crystal & space group & case & theory & remark & result & experimental value \\
\hline
Ge$_{2}$Si & No. 63 & (001) surface, 9.9 Å film, hydrogen-capped & HSE06@PBE & - & E$_{vac}$ − E$_{CBM}$ 3.64 eV & - \\
Ga$_{5}$AsSb$_{4}$ & No. 8 & - & PET-OMAD-S (machine-learned potential) & - & formation energy -0.15 eV per atom & - \\
TiGe$_{2}$O$_{6}$ & No. 15 & (001) surface, 10.5 Å film & HSE06 & - & E$_{vac}$ − E$_{CBM}$ 4.13 eV & - \\
TiPtSi$_{2}$ & - & slab cut parallel to the (010) plane, about 9 Å thick (on the ordered crystal's own axes) & PBE & - & D(E) averaged from about 0.2 eV below to about 0.2 eV above E$_{F}$ 0.573 states/eV per atom & - \\
CdZnS$_{2}$ & No. 160 & (11$\bar{2}$0) surface, 7.9 Å film & PBEsol & - & surface energy γ 0.41 J/m^2 & - \\
β-H$_{2}$NiO$_{2}$ & - & - & r2SCAN+rVV10 & - & calculated electronic band gap 2.54 eV & band gap = 3.5 eV (powder, UV-Vis diffuse reflectance edge) \\
hcp Ag & P63/mmc & (0001) surface, 9.4 Å film & PET-MAD-S 1.6 (machine-learned potential) & - & surface energy γ 0.90 J/m^2 & Ag (phase not stated): mean surface energy = 1.12 J/m² (at melting point) \\
CoAuSi2 & Pmn21 & (100) surface, 5.2 Å film & PBEsol & - & surface energy γ 1.58 J/m^2 & - \\
hcp Sc & - & (0001) surface, 20.6 Å film & LDA & - & D(E) averaged from about 0.2 eV below to about 0.2 eV above E$_{F}$ 2.362 states/eV per atom & - \\
mixed-valence perovskite CsAuBr3 & - & Te_Br (5-fold site), 1 out of 18 & PBE & - & cell spin magnetic moment 1 μB; maximum site-projected spin moment 0.318 μB & - \\
TaNbP$_{2}$ & No. 25 & (010) surface, 14.9 Å film & PBEsol & - & D(E) averaged from about 0.2 eV below to about 0.2 eV above E$_{F}$ 0.395 states/eV per atom & - \\
rhombohedral CrCl$_{3}$ & - & 2D form, 2 layers & rev-vdW-DF2 & - & harmonic mean of the directional hole effective masses 2.793 m0; maximum site-projected spin moment 2.843 μB & - \\
Ga$_{3}$AlP$_{3}$As & No. 160 & (11$\bar{2}$0) surface, 3.9 Å film & PBEsol & - & E$_{vac}$ − E$_{CBM}$ 3.82 eV & - \\
In3GaPAs3 & Pmm2 & neutral In-on-Ga antisite, 32-atom cell, from the pure elements & PBE & doubtful: it includes the strain energy of another functional's geometry & defect formation enthalpy ΔH$_{f}$ 0.40 eV & - \\
Au$_{3}$In$_{2}$Sb & No. 12 & (010) surface, 10.5 Å film & PBEsol & doubtful & D(E) averaged from about 0.2 eV below to about 0.2 eV above E$_{F}$ 0.372 states/eV per atom & - \\
TaWC & No. 156 & (11$\bar{2}$0) surface, 4.6 Å film & PBEsol & - & surface energy γ 3.72 J/m^2 & - \\
HfSn$_{3}$O$_{8}$ & No. 47 & Zr$_{\mathrm{Sn}}$ center (site 2 of 3), 1 in 6 & PBEsol & - & ΔE$_{sub}$ -4.91 eV & - \\
NbMoSe4 & P-6m2 & - & rev-vdW-DF2 & - & unit-cell edge length a 3.385 Å; c-axis length 12.66 Å & - \\
GaAl$_{3}$SbAs$_{3}$ & No. 6 & - & WC & doubtful: it includes the strain energy of another functional's geometry & ΔH$_{mix}$ relative to GaAl$_{3}$Sb$_{4}$ (Pm) and GaAl$_{3}$As$_{4}$ (Pm) 22.99 meV per atom & - \\
Fe$_{3}$CoPdNi & No. 38 & - & r2SCAN & - & net magnetic moment μ 1.88 Bohr magnetons per atom & - \\
TaVN$_{2}$ & No. 174 & Nb$_{\mathrm{Ta}}$ center (site 1 of 3), 16.7% Nb & r2SCAN & - & D(E) averaged from about 0.4 eV below to about 0.4 eV above E$_{F}$ 0.215 states/eV per atom & - \\
orthorhombic BiNbO$_{4}$ & - & - & PBEsol & - & unit-cell edge length a 5.694 Å; lattice parameter b 11.66 Å; c-axis length 4.992 Å & a = 5.683, b = 11.717, c = 4.985 Å (diffraction, on the paper's own axes) \\
hexagonal close-packed Tl & - & under -1% of biaxial strain in the (0001) plane & r2SCAN & - & D(E) averaged from about 0.4 eV below to about 0.4 eV above E$_{F}$ 0.435 states/eV per atom & - \\
RuNiSi2 & P21 & - & PBEsol & without LO-TO splitting & highest Γ-point phonon frequency 441 cm-1 & - \\
K$_{4}$NaCl$_{5}$ & No. 71 & (010) surface, 9.2 Å film & PET-OMAD-S (machine-learned potential) & - & surface energy γ 0.12 J/m^2 & - \\
Sr2SeS & P4/mmm & - & HSE03 & doubtful: it includes the strain energy of another functional's geometry & ΔH$_{mix}$ relative to SrSe (Fm$\bar{3}$m) and SrS (Fm$\bar{3}$m) 14.49 meV per atom & - \\
AgAuCu$_{2}$Al$_{8}$ & No. 21 & - & EAM (force field) & doubtful: it relaxed to a cell whose proportions differ from the given one's by over 8% & max. Γ phonon freq. (computed cell) 304.2 cm-1; ΔH$_{mix}$ relative to AuCuAl$_{4}$ (Cmme) and AgCuAl$_{4}$ (Cmme) 2.238 meV per atom & - \\
SnSiGe$_{2}$ & No. 42 & - & GFN1-xTB (tight binding) & - & V/N 19.0 Å3/atom & - \\
NbTiN2 & P-3m1 & (10-10) surface, 5.0 Å film & r2SCAN & - & WF 4.05 eV & - \\
Li2MnFeAs2O8 & Pmc21 & - & PBE & not the ground state; doubtful & average nearest-neighbor distance 1.834 Å & - \\
wurtzite GaAs & - & (11$\bar{2}$0) surface, 8.0 Å film & HSE06@PBE & - & IP 5.53 eV & GaAs (phase not stated): ionisation energy = 5.47 eV (photothreshold) \\
calcite-type AlBO3 & R-3c & - & HSE06@PBE & - & calculated largest gap near E$_{F}$ 8.079 eV; calculated energy separation between the highest filled and lowest empty states 8.079 eV & - \\